DFT results

Mo2 S1 Se3 in Cm, 2D sheet, 2 layers thick by PBE+D3(BJ) -> cleavage energy 0.57 J/m2
Cd5 Pt5 Sr2 in Amm2 by PET-OMAD-S (machine-learned potential) -> bulk modulus 103 GPa
Al1 Mg1 Sc2 in Fm-3m by SevenNet-l3i5 (machine-learned potential) -> energy of formation -0.27 eV/atom
(100) B2 Fe2 Y1 surface in I4/mmm, 5.4-Å-thick slab by PBE -> net moment 0.51 μB/atom
N1 Nb1 O7 Ta1 Y2 in P1, close dopant pair by PBEsol -> lattice constant a 6.599 Å, lattice constant b 6.565 Å, lattice constant c 7.220 Å, shortest distance between the two N atoms 1.498 Å
NiAs-type MgTe in P63/mmc, (10-10) surface, 7.3 Å film by AM05 -> ionization energy 5.59 eV
(010) Si2 Ti1 Zr1 surface in Pmn21, 6.8-Å-thick slab by PET-OMat-S (machine-learned potential) -> surface energy 2.21 J/m2
Al2 F8 K1 Rb1 in Cmmm, neutral vacancy on the fluorine sublattice (site 3 of 3), 24-atom host supercell by PBEsol -> net spin moment of the cell 1 μB, largest spin moment on one atom 0.150 μB
α-quartz SiO2 in P3121, (0001) surface, 7.3 Å film by PBE (remark: doubtful: it includes the strain energy of another functional's geometry) -> surface energy 2.22 J/m2; vs lab value: SiO2 (quartz, P3121): mean surface energy 0.78 J/m² (powder)
ZnTe in F-43m, neutral F interstitial, 32-atom cell, from the pure elements by PBE -> defect formation energy -1.61 eV
Fe1 P1 Te3, 2D sheet by PBE -> electron affinity 4.65 eV
N2 Nb1 Ta1 in Pc by AM05 -> volume 10.7 Å³/atom
InAlN2 in P3m1, (11-20) surface, 5.0 Å film by PBE+D3 -> ionization energy 5.13 eV
FeCo2Ni3 in C2/m by PET-OMat-S (machine-learned potential) -> volume 10.9 Å³/atom
(11-20) As1 Ga3 P2 surface in P3m1, 7.8-Å-thick slab by HSE06@PBE -> computed smallest direct gap 2.231 eV
Si6CSn3Ge2 in Cm by PBEsol (remark: doubtful: it includes the strain energy of another functional's geometry) -> energy of formation 0.28 eV/atom
As1 Ga6 N5 in P3m1, neutral vacancy on the nitrogen sublattice (site 2 of 5), relative to the pure elements, supercell of 36 atoms by vdW-DF-C09 (remark: doubtful: it includes the strain energy of another functional's geometry) -> defect formation energy 1.75 eV
Bi1 O3 Ru1 in R3c, bismuth-site lead, 1/6 substitution by LDA -> density of states within about 0.4 eV of the Fermi level 0.678 states/eV per atom
(010) marcasite-type RuAs2 surface in Pnnm, 6.2-Å-thick slab by PBEsol (remark: doubtful: the k-mesh, or the interpolation on it, may be too coarse) -> work function 4.92 eV
fcc Mg by MEAM (force field) -> volume 23.2 Å³/atom; vs lab value: Mg (P63/mmc): volume 23.24 Å³/atom (diffraction)
(001) alpha-SrSi2 surface, 4.9-Å-thick slab by PBE -> work function 3.34 eV
CdGePAs in R3m, (11-20) surface, 10.2 Å film by r2SCAN -> computed smallest direct gap 0.267 eV
O7 Sc2 Si1 Ti1 in Cm by MACE-MPA-0 (machine-learned potential) -> bulk modulus 137 GPa
orthorhombic PtSi by PBE -> volume 15.4 Å³/atom; vs lab value: volume 14.95 Å³/atom (diffraction)
GeSi13 in R3m, neutral Si vacancy (site 10 of 13), 42-atom cell by WC (remark: doubtful) -> computed gap between filled and empty levels 0.000 eV
(100) Al1 As2 Ga1 surface in Pmn21, 8.1-Å-thick slab by PBE -> ionization energy 5.17 eV
(111) Mn surface in Fm-3m, 6.1-Å-thick slab by revPBE (remark: doubtful) -> work function 4.96 eV; vs lab value: Mn (I-43m): work function 3.91 eV (thermionic)
Mg1 S1 Se1 Zn1 in P3m1 by PBE -> lattice constant a 4.033 Å, lattice constant c 19.92 Å
Ir1 Rh2 Sn1 in I4/mmm by PET-MAD-S 1.6 (machine-learned potential) -> lowest optical phonon at the zone centre (negative if imaginary) 113.5 cm⁻¹
(110) thortveitite-type In2Ge2O7 surface in C2/m, 16.0-Å-thick slab by LDA -> ionization energy 7.49 eV
In6PAs5 in Cm, neutral In vacancy (site 5 of 6), 36-atom cell, from the pure elements by r2SCAN+D3(BJ) (remark: doubtful: it includes the strain energy of another functional's geometry) -> defect formation energy 4.13 eV
(010) S5 Ta2 surface in Pmmn, 14.6-Å-thick slab by PBEsol -> mean distance to the nearest neighbour 2.267 Å, distance between the film's outermost nuclei 13.15 Å, shortest distance between two atoms 2.166 Å